Calculated properties

Formula & Space group & Case & Functional & Remark & Result & lab value \\
\hline
La₃AuO₆ & P2/m, #10 & - & r²SCAN & - & lattice parameter along the a axis 3.988 Å; unit-cell parameter c 6.976 Å; calculated density 7.599 g/cm³ & - \\
CaHf₄S₈ & R3̄m, #166 & Ti_Hf center (site 1 of 2), substitution level 1/8 & GGA-PBEsol & - & density of electronic states g(E) within roughly 0.4 eV on either side of the Fermi level 0.327 states/eV per atom & - \\
Ti₂Co₃Si(101̄0) surface & P6₃/mmc, #194 & film thickness 8.3 Å & r²SCAN & - & specific surface energy 2.90 J m⁻² & - \\
ordered LaP₀.₈As₀.₂ & - & slab model of the (001) surface, ~11 Å slab cut parallel to {110} of the cubic parent structure, with Sc occupying the outermost La sites & PBEsol+SOC & - & E_vac − EF 4.39 eV & - \\
Zn2SiO4 & I-42m & - & HSE12 & - & calculated lowest direct bandgap 5.665 eV & Zn2SiO4 (willemite, R-3): band gap = 5.4 eV \\
chalcopyrite ZnGeP2 & I-42d & Nb substituting for Zn, 1 in 8 & r²SCAN & doubtful & substitution energy E_sub 1.62 eV & - \\
KLaGeSe₄ & P2₁, #4 & Br_Se center (site 4 of 4), substitution level 1/16 & r2SCAN+rVV10+SOC & doubtful: it includes the strain energy of another functional's geometry & substitution energy E_sub 0.36 eV & - \\
WP2 & Cmc21 & - & r²SCAN & - & lattice parameter along the a axis 3.183 Å; b 11.17 Å; unit-cell parameter c 4.991 Å & a = 3.165, c = 4.973 Å (beta, orthorhombic, Cmc21 setting, on the paper's own axes) \\
In₃NSb₂ & I4̄m2, #119 & - & r²SCAN & - & density of electronic states g(E) within roughly 0.4 eV on either side of the Fermi level 0.219 states/eV per atom & - \\
Zr₄GaC₂P & P6̄m2, #187 & - & r²SCAN & - & density of electronic states g(E) within roughly 0.4 eV on either side of the Fermi level 0.361 states/eV per atom & - \\
VPt₄SSe₉ & P3m1, #156 & Vac_Pt⁰ center (site 3 of 4), 45-atom host supercell, chemical potentials taken from the elemental phases & rVV10 & - & ΔEf 2.71 eV & - \\
Fr₂MgH₄ & I4/mmm, #139 & V_H⁰ center (6-fold site), 35-atom supercell & GGA-PBEsol & - & cell spin magnetic moment 1 μ_B; largest on-site spin moment 0.017 μ_B & - \\
LaCO & C2/m, #12 & B_C center, substitution level 1/8 & GGA-PBEsol & - & lattice parameter along the a axis 7.004 Å; b 3.984 Å; unit-cell parameter c 7.259 Å; average distance from the dopant site to its nearest neighbor 1.374 Å; ΔV/V (per-atom volumes) 0.294 % & - \\
Ca₂Pd₃Si & R3̄m, #166 & V_Ca⁰ center, 24-atom host supercell, chemical potentials taken from the elemental phases & GGA-PBEsol & - & ΔEf 1.59 eV & - \\
NbCu2 & P63/mmc & (10-10) surface, 4.2 Å film & r2SCAN+SOC & - & density of electronic states g(E) within roughly 0.2 eV on either side of the Fermi level 0.625 states/eV per atom & - \\
Pt₁₁Al₅ & P2/m, #10 & Ir_Pt center (site 1 of 7), substitution level 1/22 & vdW-DF2 & - & density of electronic states g(E) within roughly 0.4 eV on either side of the Fermi level 0.383 states/eV per atom & - \\
Ca₂In₂Bi₃(0 0 1) surface & C2/m, #12 & film thickness 10.5 Å & GGA-PBEsol & - & density of electronic states g(E) within roughly 0.2 eV on either side of the Fermi level 0.470 states/eV per atom & - \\
IrRh₄Al₅ & P4/mmm, #123 & V_Al⁰ center (site 3 of 3), 40-atom host supercell, chemical potentials taken from the elemental phases & r²SCAN & - & ΔEf 2.38 eV & - \\
NiSi2 & I4/mmm & neutral Ni-on-Si antisite, under -0.75% of biaxial strain in the (001) plane, 24-atom cell & GGA-PBEsol & - & average outward movement of the atoms coordinating the defect site 0.098 Å; maximum host-atom displacement 0.122 Å & - \\
Ca5Bi3O12 & P-62m & neutral Bi vacancy, 40-atom cell & GGA-PBEsol & doubtful: the cell isn't fully relaxed & density of electronic states g(E) within roughly 0.4 eV on either side of the Fermi level 0.305 states/eV per atom & - \\
Mg₃MoN₄ & C2/m, #12 & - & HSE & - & calculated bandgap energy 2.95 eV & - \\
FePd₂Se₂ & Ibam, #72 & - & HSE & - & total magnetic moment per atom 0.46 μ_B/atom & - \\
CaZnAsCl & R3̄m, #166 & 2D sheet, N = 2 layers & HSE06+D3 & - & valence band maximum below the vacuum level 5.27 eV & - \\
NbIr₃Si₂ & P4/mmm, #123 & - & PBEsol+DMFT & - & maximum dynamically screened moment of a d shell in the paramagnetic state 0.093 μ_B; largest instantaneous d-shell magnetic moment 1.722 μ_B; effective mass enhancement 1.042 & - \\